DFT results

According to DFT (PBEsol), ScGaN₂ (scandium gallium nitride) in Pmn2₁, No. 31 has an atomic volume of 12.6 Å3/atom.
At the DFT (PBEsol) level, NiAs-type IrSn shows an atomic volume of 19.2 Å3/atom. Measurements on it find a volume of 19.05 Å³/atom (diffraction).
At the non-SCC DFTB (tight binding) level, SiO2 in I41/amd shows an atomic volume of 8.2 Å3/atom. Experimentally, SiO2 (P3221) has a volume of 12.56 Å³/atom (diffraction).
According to MACE-MPA-0+D3(BJ) (machine-learned potential), TaNbV₂Se₁₀ (tantalum niobium vanadium selenide) in Cm, No. 8 has an atomic volume of 26.8 Å3/atom.
At the PBE+D3(BJ) level, BiSbSeTe₂ in Pm, No. 6 shows an atomic volume of 30.7 Å3/atom.
At the DFT (PBE) level, intermetallic In₂Bi in P6₃/mmc, No. 194 shows an atomic volume of 29.5 Å3/atom.
At the EAM (force field) level, intermetallic Au₃Ag₂ in Immm, No. 71 shows an atomic volume of 16.9 Å3/atom.
At the MACE-MPA-0 (machine-learned potential) level, intermetallic CoNiCu in Imm2, No. 44 shows an atomic volume of 11.3 Å3/atom.
At the DFT (PBEsol) level, CaZn₂Ge₂ (calcium zinc germanide) in P4/nmm, No. 129 shows an atomic volume of 18.8 Å3/atom. Experiment gives CaZn2Ge2 (I4/mmm) a volume of 19.23 Å³/atom (diffraction).
According to PET-OMat-S+D3(BJ) (machine-learned potential), AlGa₃N₄ (aluminum gallium nitride) in P3m1, No. 156 has an atomic volume of 11.2 Å3/atom.
At the DFT (PBEsol) level, Mg₄SnSi₃N₈ in P3m1, No. 156 shows an atomic volume of 11.6 Å3/atom.
At the DFT (PBE) level, In₄AsN₂Sb in Pmm2, No. 25 shows an atomic volume of 23.2 Å3/atom.
According to r2SCAN+rVV10, Te₅Se in C2, No. 5 has an atomic volume of 33.0 Å3/atom.
According to PET-MAD-S 1.6 (machine-learned potential), CdSb (cadmium monoantimonide) in Pbca, No. 61 has an atomic volume of 29.3 Å3/atom. In the lab, it shows a volume of 28.46 Å³/atom (diffraction).
According to PET-OMAD-S (machine-learned potential), MoOSe in P2₁3, No. 198 has an atomic volume of 14.3 Å3/atom.
At the DFT-LDA level, BiSbTe₃ in R3̄m, No. 166 shows an atomic volume of 32.3 Å3/atom.
According to PET-OMAD-S (machine-learned potential), Ge₃C in P3m1, No. 156 has an atomic volume of 16.8 Å3/atom.
At the PET-MAD-S 1.6 (machine-learned potential) level, CsKF₂ (cesium potassium fluoride) in P4/mmm, No. 123 shows an atomic volume of 23.7 Å3/atom.
According to PET-MAD-S 1.6 (machine-learned potential), AlH₃ (aluminium hydride) in R3̄c, No. 167 has an atomic volume of 8.5 Å3/atom. In experiments on AlH3 (Pnnm), the volume is 9.52 Å³/atom (293 K, diffraction).
According to r2SCAN meta-GGA, intermetallic PtAu in P4/mmm, No. 123 has an atomic volume of 16.3 Å3/atom.
At the PET-MAD-S 1.6 (machine-learned potential) level, 2H-CuGaO2 in P63/mmc shows an atomic volume of 10.9 Å3/atom. When CuGaO2 (R-3m) is measured, the volume is 11.32 Å³/atom (diffraction).
According to PET-OMat-S (machine-learned potential), NbV₃Se₈ (niobium vanadium selenide) in C2/m, No. 12 has an atomic volume of 20.3 Å3/atom.
According to PET-OMat-S (machine-learned potential), HfWO₄ (hafnium tungsten oxide) in P4/mmm, No. 123 has an atomic volume of 10.8 Å3/atom.
According to rigid-ion Morse (force field), BaCaSn₂O₆ (barium calcium tin oxide) in P4/mmm, No. 123 has an atomic volume of 13.5 Å3/atom.
According to PET-OMat-S (machine-learned potential), SnGeSi₆ in Amm2, No. 38 has an atomic volume of 22.4 Å3/atom.
At the SevenNet-0 (machine-learned potential) level, Co2NiAl in I4/mmm shows an atomic volume of 11.4 Å3/atom.
According to DFT (PBE), intermetallic NiPt in R3̄m, No. 166 has an atomic volume of 13.6 Å3/atom.
At the PBE+D3(BJ) level, NbMoSe₄ (niobium molybdenum selenide) in Cm, No. 8 shows an atomic volume of 20.0 Å3/atom.
According to PET-OMat-S (machine-learned potential), Ta₂NbB₂ (tantalum niobium boride) in P4/mbm, No. 127 has an atomic volume of 12.8 Å3/atom.
At the PET-OMat-S+D3(BJ) (machine-learned potential) level, CsYCdTe₂Se in Cmcm, No. 63 shows an atomic volume of 34.1 Å3/atom.
According to PET-OMat-S (machine-learned potential), LiNiP (lithium nickel phosphide) in P4/nmm, No. 129 has an atomic volume of 13.5 Å3/atom.
According to PET-OMat-S (machine-learned potential), InGa₃C₃ (indium gallium carbide) in P6̄m2, No. 187 has an atomic volume of 14.4 Å3/atom.